Calculated properties

[r²SCAN+rVV10] nickel(II) metavanadate (C2/c, No. 15), (001) slab, film 10.6 angstroms in thickness: ionization energy = 8.0 eV
[DFT (PBEsol)] I1 Mg1 Sb1 Se2 (C2/m, No. 12), (010) slab, film 8.1 angstroms in thickness: ionization energy = 5.7 eV
[DFT (r2SCAN)] Sb2Se3 (P21/m), (010) surface, 8.0 Å film: ionization energy = 5.4 eV; vs experimental value: Sb2Se3 (orthorhombic, Pbnm setting, Pnma): ionisation energy = 5.13 eV ((100) face, XPS valence band edge and secondary electron cut-off)
[optB88-vdW] Ag2GeS2Te (Imm2), (100) surface, 4.1 Å film: ionization energy = 5.5 eV
[HSEsol] rubidium nickel tribromide (P63/mmc, No. 194), (11-20) slab, film 10.9 angstroms in thickness (remark: not the ground state): ionization energy = 6.7 eV
[DFT (PBEsol)] tetragonal caesium perrhenate (I41/amd, No. 141), (001) slab, film 11.0 angstroms in thickness: ionization energy = 7.4 eV
[DFT (PBEsol)] Be1 Te2 Zn1 (I-42d, No. 122), (110) slab, film 8.3 angstroms in thickness: ionization energy = 5.3 eV
[r²SCAN+SOC] In1 Sc1 Se2 (R3m, No. 160), (11-20) slab, film 5.7 angstroms in thickness: ionization energy = 5.0 eV
[DFT-LDA] Ag1 Sn1 Te3 Y1 (P21/m, No. 11), (100) slab, film 8.5 angstroms in thickness: ionization energy = 4.4 eV
[HSE03] Cd2 Cu1 Ga1 S4 (Cm, No. 8), (010) slab, film 3.9 angstroms in thickness: ionization energy = 5.9 eV
[HISS] Ge6 Se8 Sn1 (R-3, No. 148), two-dimensional crystal, number of layers: 1: ionization energy = 6.1 eV
[DFT-LDA] strontium carbonate (Ama2, No. 40), (110) slab, film 8.0 angstroms in thickness: ionization energy = 5.4 eV
[r²SCAN+D3(BJ)-ATM] Au1 La1 O1 (R-3m, No. 166), (11-20) slab, film 8.1 angstroms in thickness: ionization energy = 3.8 eV
[DFT (PBEsol)] Cd3 Se2 Te1 (Fdd2, No. 43), (010) slab, film 6.6 angstroms in thickness: ionization energy = 5.5 eV
[hybrid DFT (HSE06)] ordered Ba0.5Ca0.5Te2 (P4/nbm, No. 125), (100) slab, film 13.8 angstroms in thickness: ionization energy = 4.9 eV
[AM05] Au1 K1 S3 (C2/c, No. 15), (001) slab, film 10.3 angstroms in thickness: ionization energy = 4.5 eV
[r²SCAN+rVV10] Cl3 Cs1 Pd1 (Ibam, No. 72), (110) slab, film 8.3 angstroms in thickness: ionization energy = 5.8 eV
[AM05] NaCuBrI (P3m1), (11-20) surface, 8.7 Å film: ionization energy = 4.4 eV
[DFT (PBEsol)] Ge1 Mg2 O8 Sn2 (C2/m, No. 12), (100) slab, film 10.0 angstroms in thickness: ionization energy = 6.9 eV
[r²SCAN+D4] As1 Fr1 K2 (Fm-3m, No. 225), (110) slab, film 8.8 angstroms in thickness: ionization energy = 2.4 eV
[DFT (PBEsol)] Cu2 Hf1 Se2 Te1 (C2/m, No. 12), (110) slab, film 7.7 angstroms in thickness: ionization energy = 5.3 eV
[DFT (PBEsol)] Sr2Cu2ZnO2S2 (I4/mmm), (100) surface, 4.0 Å film: ionization energy = 2.1 eV
[TASK] As1 Ca1 K1 (P4/nmm, No. 129), (100) slab, film 12.7 angstroms in thickness: ionization energy = 3.2 eV
[WC] Rb2 Se5 (C2/m, No. 12), (010) slab, film 12.7 angstroms in thickness: ionization energy = 4.3 eV